Calculations on the (111) surface of orthorhombic Fe13Ga3 in Amm2 with DFT (r2SCAN) yield a surface energy of 2.13 J/m².
With DFT (r2SCAN), we obtain for monoclinic TlYP2Se6 in P21 a lattice thermal conductivity in its best direction at 300 K by the Boltzmann equation in r2SCAN of 0.63 W/(m K).
With r2SCAN+U with independent particles and r2SCAN+U's gap, at long wavelengths, we obtain for trigonal Sr4Ni3O9 in P321 a long-wave birefringence by independent particles of 0.195 and a long-wave refractive index by independent particles of 2.42.
With DFT (r2SCAN), we obtain for hexagonal Lu3Th in P63/mmc a ratio of the second-greatest to the greatest of the three principal plasma energies of 0.82, a share of sunlight that a flat surface absorbs of 38 %, a transmittance of daylight through a film 10 nm thick of 21.2 %, a plasmonic quality −ε1/ε2 at 555 nm of 0.17, a reflectance at 555 nm of 58 % and a contrast of the reflectance between polarisations at 555 nm of 0 points.
Calculations on CuZn2AlTe4 in I-42m with DFT (r2SCAN) yield a lattice thermal conductivity along a at 300 K by the Boltzmann equation in r2SCAN of 11.29 W/(m K), a lattice thermal conductivity along b at 300 K by the Boltzmann equation in r2SCAN of 11.29 W/(m K), a lattice thermal conductivity along c at 300 K by the Boltzmann equation in r2SCAN of 11.22 W/(m K), a free path beyond which half of the heat is carried at 300 K by the Boltzmann equation in r2SCAN of 203.5 nm, a mean lattice thermal conductivity with one isotope of each element at 300 K by the Boltzmann equation in r2SCAN of 11.55 W/(m K) and a share of the heat-carrying phonons' scattering that is by four-phonon collisions at 300 K by the Boltzmann equation in r2SCAN of 15.0 %.
With DFT (PBEsol), we obtain for the (210) surface of tetragonal ZrNbN in P4/nmm a surface energy of 2.31 J/m².
Calculations on hexagonal HfMn2 in P63/mmc with DFT (r2SCAN) yield a shear modulus of 91 GPa and a Young's modulus of 207 GPa.
With Meep, on r2SCAN, we obtain for orthorhombic Mo4N3 in Imm2 a wire-grid extinction ratio at 193 nm of 23.7 dB and a wire-grid transmittance at 193 nm of 33 %.
With r2SCAN, quasi-harmonic to first order, we obtain for Hf3Co4Si4 in Immm a mean linear thermal expansion at 300 K by r2SCAN of 8.0 10⁻⁶/K, a mean linear thermal expansion from 300 to 1000 K by r2SCAN of 8.6 10⁻⁶/K, a mean Grüneisen parameter at 300 K by r2SCAN of 1.56 and a thermal pressure coefficient at 300 K by r2SCAN of 4.20 MPa/K.
Calculations on monoclinic AlPSe2S2 in C2 with r2SCAN+rVV10 yield a bulk modulus of 16 GPa.
With DFT (r2SCAN), we obtain for trigonal InGeTe3 in P-31m a bulk modulus of 19 GPa.
With rev-vdW-DF2, we obtain for trigonal Sn2Te3 in P-3m1 a formation energy of -0.21 eV per atom.
With DFT (r2SCAN), we obtain for monoclinic YTa3O9 in P21/m a volume of 11.7 Å³ per atom.
Calculations on orthorhombic BaIn2Te2S2 in Cccm with DFT (r2SCAN) yield a density of 4.75 g/cm³, an energy above competing phases of 43 meV/atom and a cohesive energy of 3.59 eV/atom.
Calculations on monoclinic ScGa3N4 in Cm with hybrid DFT (HSE06) yield a computed band gap of 3.40 eV.
Calculations on orthorhombic IrGe in Pnma with DFT (PBEsol) yield a phonon-limited resistivity at 300 K along the best direction, with spin-orbit coupling of 24.58 μΩ cm, a ratio of the highest to the lowest resistivity by direction, with spin-orbit coupling of 3.96, a phonon-limited resistivity at 77 K by Ziman's formula, with spin-orbit coupling of 9.03 μΩ cm, a rise of the phonon-limited resistivity with temperature at 300 K, with spin-orbit coupling of 0.347 % per K, a Drude lifetime of the electrons at 300 K, with spin-orbit coupling of 5.5 fs and a plasma energy in PBEsol, with spin-orbit coupling of 4.50 eV.
Calculations on trigonal GaGeO3 in P-31m with a fit to the RPA's screening (on r2SCAN's bands) yield an inverse range of the screening of 1.37 Å⁻¹.
Calculations on Föppl-structure Li2O2 with Boltzmann equation in r2SCAN yield a share of the lattice thermal conductivity that is tunnelling between modes at 300 K by the Boltzmann equation in r2SCAN of 8.07 %, a ratio of the best direction's lattice thermal conductivity to the worst's at 300 K by the Boltzmann equation in r2SCAN of 1.28, a lattice thermal conductivity in its worst direction at 300 K by the Boltzmann equation in r2SCAN of 5.70 W/(m K), a mean width of the phonons, as a share of their frequency, at 300 K by the Boltzmann equation in r2SCAN of 3.98 % and a mean lattice thermal conductivity at 300 K by the Boltzmann equation in r2SCAN of 6.75 W/(m K).
Calculations on orthorhombic Ac2MnO5 in Pnma (temperature: 500) with DFT (r2SCAN) (remark: without scattering by spins) yield a lattice thermal conductivity in its best direction at 500 K by the Boltzmann equation in r2SCAN of 1.82 W/(m K), a mean lattice thermal conductivity with one isotope of each element at 500 K by the Boltzmann equation in r2SCAN of 1.36 W/(m K), a lattice thermal conductivity along a at 500 K by the Boltzmann equation in r2SCAN of 1.24 W/(m K), a lattice thermal conductivity along b at 500 K by the Boltzmann equation in r2SCAN of 1.82 W/(m K) and a lattice thermal conductivity along c at 500 K by the Boltzmann equation in r2SCAN of 1.00 W/(m K).
Experimentally, Ba3P4 (Fdd2) has a volume of 29.74 Å³/atom (diffraction). With r2SCAN+rVV10, we obtain for Ba3P4 in Fdd2 a volume of 29.8 Å³ per atom.
With DFT (PBEsol), we obtain for orthorhombic Ti2GaGe3 in Amm2 a logarithmic mean energy of the phonons that couple of 21.0 meV and a product of λ and the phonons' mean square energy of 121 meV².
Calculations on orthorhombic BaCaMgP2 in Cmc21 (pair: Ba Ca) with PET-MAD, in a cluster expansion on structures that the potential relaxed and DFT didn't (remark: or higher) yield a temperature of full disorder by a learned potential's cluster expansion of 4000 K.
Calculations on the (10-10) surface of hexagonal La5Si3O13 in P63/m with DFT (r2SCAN) yield a surface energy of 0.53 J/m².
Calculations on YCoC2 in Amm2 with DFT (r2SCAN) yield a shear modulus of 103 GPa and a Young's modulus of 258 GPa.
With DFT (r2SCAN), we obtain for Ti5TaN6 in C2/m a spread of the superconducting gap over the Fermi surface in r2SCAN of 33 %, a coherence length without defects in r2SCAN of 26 nm, a London penetration depth without defects of 35 nm, a product of λ and the phonons' mean square energy in r2SCAN of 1290 meV² and a logarithmic mean energy of the phonons that couple in r2SCAN of 27.5 meV.
With r2SCAN+rVV10, we obtain for the (110) surface of monoclinic AgFeCl5 in C2/c (remark: perhaps lowered by a distortion) a surface energy of 0.22 J/m².
With DFT (r2SCAN), we obtain for the (100) surface of orthorhombic DyGaO3 in Pnma a surface energy of 1.48 J/m².
With r2SCAN+U, we obtain for NaGaVO4 in P2/c (remark: the magnetic order is undecided) a largest atomic moment of 0.77 μB, a magnetisation of 0.00 T and a lead of parallel spins over the best other order of -1 meV per magnetic atom.
Calculations on the (010) surface of monoclinic Sr3La(CN2)2F5 in Cm with r2SCAN+rVV10 yield a surface energy of 0.89 J/m².
Calculations on Sc2GeO5 in C2/c with G₀W₀@r2SCAN yield a computed least direct gap by G0W0, before the exciton of 7.18 eV.
With HSEsol, of the electrons alone, at long wavelengths, we obtain for tetragonal MgAl2SnAs4 in I-42m a birefringence of 0.052 and a refractive index of 2.974.
Calculations on the (10-10) surface of rhombohedral Nb3Mo13 in R-3m with DFT (r2SCAN) yield a surface energy of 3.08 J/m².